Calculations on wurtzite InN [P63mc] with SCAN yield an isotropic shear modulus of 57.3 GPa, an E (polycrystalline average) of 151 GPa, an isotropic Poisson ratio ν of 0.320, a C11 of 225 GPa, a C12 of 110 GPa and a C13 of 91.1 GPa. As measured, it has a C12 of 104 GPa (wurtzite, 300 K). As measured, InN (P63mc) has a C11 of 225 GPa (film, grazing-incidence inelastic x-ray scattering) and a C13 of 108 GPa (film, grazing-incidence inelastic x-ray scattering).
Calculations on tetragonal Sn2ZnSr2OS6 [P-42_1m] with r2SCAN yield an enthalpy of formation of -1.4 eV/atom.